1. Fe3Ge [Pm-3m], -2% uniaxial strain along [001]: SCAN+rVV10 V/N 12 Å^3/atom [experiment: unstrained Fe3Ge (P63/mmc): volume 12.21 Å³/atom (diffraction)]
2. triclinic AlAgSiTe2Se2 [P1]: PET-OMAD-S (machine-learned potential) isotropic aggregate VS 1.889 km s⁻¹, Debye temperature from elastic constants 208.0 K
3. tetragonal Co2FeGe [P4/mmm]: vdW-DF net magnetization 1.3 μB per atom [experiment: Co2FeGe (L2_1, Fm-3m): saturation moment per atom 1.43 μB]
4. full-Heusler GaCo2Hf: DFT (LDA) (remark: doubtful) V/N 13 Å^3/atom
5. hexagonal SnKP [P63mc]: DFT (PBEsol) harmonic average of the effective mass of holes over crystal directions 0.382 m_0, GH 20.03 GPa, Hill-averaged Young's modulus 49.54 GPa, stiffness matrix element C11 67.87 GPa, stiffness matrix element C12 20.23 GPa
6. tetragonal Cr2W3 [P4/mmm]: hybrid DFT (HSE06) (remark: doubtful: it includes the strain energy of another functional's geometry) formation energy from the elements 0.4 eV/atom
7. monoclinic CdPtIr5La2 [Cm], under an applied pressure of 10 GPa: DFT (r2SCAN) DOS within ~0.2 eV of EF 0.821 states/eV per atom
8. hexagonal AlZnTi [P63/mmc]: DFT (PBEsol) incompressibility 119 GPa
9. rhombohedral ordered Al0.5Ga1.5O3 [R3], ε_biax = +3% in the (0001) plane, all other strains zero: DFT (r2SCAN) mean NN distance 1.949 angstrom, minimum first-shell distance around Al 1.921 angstrom, longest Al bond length in the first coordination shell 2.003 angstrom
10. Au7Ni2 [P-31m]: TM (remark: doubtful: the average over energy may be far from the value at the Fermi level itself, and can even change the other way) DOS within ~0.2 eV of EF 0.618 states/eV per atom
11. Hg3S2Se [R3m]: MACE-MPA-0 (machine-learned potential) (remark: without LO-TO splitting) maximum zone-center phonon frequency (no LO-TO splitting) 251 cm^-1
12. Cr2AsTe6 [P-31m], on the lattice of Cr2SbTe6: DFT (PBEsol) net magnetization 0.5 μB per atom
13. orthorhombic ZnCuCsSe2 [Cmme]: DFT (PBEsol) lowest q = 0 optical phonon frequency ν_opt (minus sign if imaginary) -48.12 cm^-1
14. triclinic C10H24Cu2N4O8 [P-1], under an applied pressure of 2 GPa: rVV10 (remark: not the ground state; doubtful: two programs disagree under rVV10) conduction-band effective mass 3.01 m_0
15. FeB [P-6m2], +0.75% uniaxial strain along [1-100]: hybrid DFT (HSE06) calculated electronic band gap 0.0 eV [experiment: unstrained FeB (Pnma): band gap 0 eV (a metal, no gap)]
16. CrNiF6 [R-3]: hybrid DFT (HSE06) calculated direct band gap 2.401 eV, maximum spin magnetic moment on a single atom 1.805 μB